DFT results

crystal & symmetry & system & method & volume [Å³/atom] & experiment \\
\hline
MoIrSi & F-43m, No. 216 & - & PET-OMat-S (machine-learned potential) & 16.7 & - \\
Al$_2$B$_2$N$_3$P & P3m1, No. 156 & - & r2SCAN+D3(BJ) & 11.6 & - \\
LuTaO$_4$ & Pc, No. 7 & - & MACE-MPA-0 (machine-learned potential) & 12.3 & LuTaO4 (P2/c): volume = 11.92 Å³/atom (diffraction) \\
LaRuSi & P4/nmm, No. 129 & -1.5% (001) biaxial strain & DFT-PBEsol & 20.4 & unstrained LaRuSi (P4/nmm): volume = 20.92 Å³/atom (diffraction) \\
La$_3$In$_4$Ge & I4/mcm, No. 140 & -0.75% (110) biaxial strain & DFT-PBEsol & 27.2 & - \\
PbZnSiS$_4$ & R3m, No. 160 & - & optB88-vdW & 23.6 & - \\
Al$_4$NAs$_3$ & Amm2, No. 38 & - & DFT-PBE & 19.9 & - \\
ordered Hf$_{0.75}$Ti$_{0.25}$W$_2$ & R3m, No. 160 & under uniaxial strain of -0.8% in the [0001] direction & PET-OMat-S (machine-learned potential) & 18.1 & - \\
RbCd$_4$As$_3$ & R-3m, No. 166 & +1% (0001) biaxial strain & DFT-PBE & 28.6 & unstrained RbCd4As3 (R-3m): volume = 26.70 Å³/atom (200 K, diffraction) \\
ordered NiSi$_{0.25}$Ge$_{0.75}$ & Pm, No. 6 & under uniaxial strain of +2% in the [010] direction & DFT-PBEsol & 12.8 & - \\
Li2VO3 & Cc & spins alternating (001) planes & DFT-PBE & 8.5 & - \\
zinc blende AlP & - & under uniaxial strain of -3% in the [110] direction & DFT-PBEsol & 20.1 & - \\
cubic ZnTe & - & - & PET-MAD-S 1.6 (machine-learned potential) & 28.5 & volume = 28.22 Å³/atom (diffraction) \\
Sn2GeSi & P-4m2 & +0.5% biaxial strain in the (001) plane & DFT-PBEsol & 27.9 & - \\
IrAl$_2$ & P4/mmm, No. 123 & - & DFT-PBEsol & 16.9 & - \\
ordered Cd$_{0.5}$Hg$_{0.5}$Se & R3m, No. 160 & -2% (0001) biaxial strain & PBE+D3(BJ) & 28.5 & - \\
IrPt & C2/m, No. 12 & 4 GPa & DFT-PBE & 14.9 & - \\
InF$_3$ & Pm-3m, No. 221 & - & DFT-PBEsol & 17.7 & InF3 (R-3c): volume = 15.19 Å³/atom (diffraction) \\
ordered Sn$_{0.5}$Ge$_{0.5}$Si$_2$N$_4$ & Pm, No. 6 & - & DFT-PBE & 11.9 & - \\
Ge$_2$C & Imm2, No. 44 & - & DFT-PBE & 15.5 & - \\
PtPd5Ge2Si & Pm & +1% uniaxial strain along [100] & DFT-PBE & 15.2 & - \\
wurtzite GaN & - & under uniaxial strain of +2.4% in the [1-100] direction & DFT-PBE & 12.3 & unstrained GaN (P63mc): volume = 11.52 Å³/atom (diffraction) \\
iodargyrite (AgI) & - & - & PBE+SOC & 37.3 & volume = 34.03 Å³/atom (diffraction) \\
ordered ZnSe$_{0.5}$Te$_{0.5}$ & P3m1, No. 156 & - & Stillinger-Weber (force field) & 25.6 & - \\
α-quartz SiO$_2$ & - & -1% (0001) biaxial strain & DFT-PBE & 12.4 & unstrained SiO2 (P3221): volume = 12.55 Å³/atom (diffraction) \\
FeNi$_5$ & P-3m1, No. 164 & 6 GPa & DFT-PBE & 10.7 & - \\
Ca3WO6 & P21/c & -0.8% biaxial strain in the (001) plane & DFT-PBE & 13.1 & unstrained Ca3WO6 (P21/c): volume = 12.91 Å³/atom (diffraction) \\
MgPb & Pmma, No. 51 & under uniaxial strain of +1% in the [010] direction & DFT-PBEsol & 25.3 & - \\
ordered Cd$_{0.5}$Zn$_{0.5}$S & P6$_3$mc, No. 186 & -1% (10-10) biaxial strain & MACE-MPA-0+D3(BJ) (machine-learned potential) & 22.1 & - \\
double perovskite Ba$_2$ZnMoO$_6$ & - & 12 GPa & PET-MAD-S 1.6+D3(BJ) (machine-learned potential) & 12.3 & - \\
RbN2 & I4/mmm & +0.75% biaxial strain in the (100) plane & DFT-PBEsol & 21.0 & - \\
ordered Sc$_{0.75}$In$_{0.25}$N & P4/mmm, No. 123 & - & PET-OMat-S (machine-learned potential) & 11.9 & - \\